First-principles data

| crystal | symmetry | case | method | remark | top zone-centre optical mode [cm^-1] | measured |
|---|---|---|---|---|---|---|
| Mg₃STe₂ | #164 | - | HSE06 | without LO-TO splitting | 309 | - |
| KNa₂POS₃ | #8 | - | r2SCAN | without LO-TO splitting | 1025 | - |
| HgSe | #154 | -2.25% uniaxial strain along [1-100] | LDA | without LO-TO splitting | 209 | unstrained HgSe (F-43m): highest zone-centre phonon = 133 cm⁻¹ (90 K, Raman scattering) |
| LiFeHf₂O₆ | #146 | on the lattice of LiFeTi2O6 | MACE-MPA-0 (machine-learned potential) | without LO-TO splitting | 661 | - |